Computed values

| compound | symmetry | experiment | functional | remark | formation energy [eV per atom] |
|---|---|---|---|---|---|
| trigonal V4Ga2CN | P-3m1 | - | optB88-vdW | doubtful: it includes the strain energy of another functional's geometry | -0.71 |
| trigonal TiTa4NbC6 | P3m1 | - | PET-MAD-S 1.6 (machine-learned potential) | - | -0.79 |
| trigonal Ga2AlNAs2 | P3m1 | - | DFT (LDA) | - | -0.21 |
| tetragonal VIr2Rh | P4/mmm | - | optB88-vdW | - | -0.46 |
| rhombohedral YNi2Ga | R-3m | - | r2SCAN-L | - | -0.54 |
| Zn4GaAl | Pmmm | - | DFT (LDA) | doubtful: it includes the strain energy of another functional's geometry | 0.04 |
| orthorhombic TiMoCN | Pmm2 | - | r2SCAN+SOC | - | -0.65 |
| tetragonal La2Pd2PBiO2 | P4mm | - | optPBE-vdW | - | -1.93 |
| tetragonal ZrAgGe2 | P4/nmm | - | OFR2 | - | -0.41 |
| orthorhombic In2Ga3BAs6 | Pmm2 | - | hybrid DFT (HSE06) | doubtful: it includes the strain energy of another functional's geometry | -0.22 |
| wurtzite AlSb | P63mc | AlSb (F-43m): formation enthalpy = -50.4 kJ/mol | PET-MAD-S 1.6 (machine-learned potential) | - | -0.26 |
| Sr2Mg2Au2Si3Ge | C2 | - | PET-OMat-S (machine-learned potential) | - | -0.50 |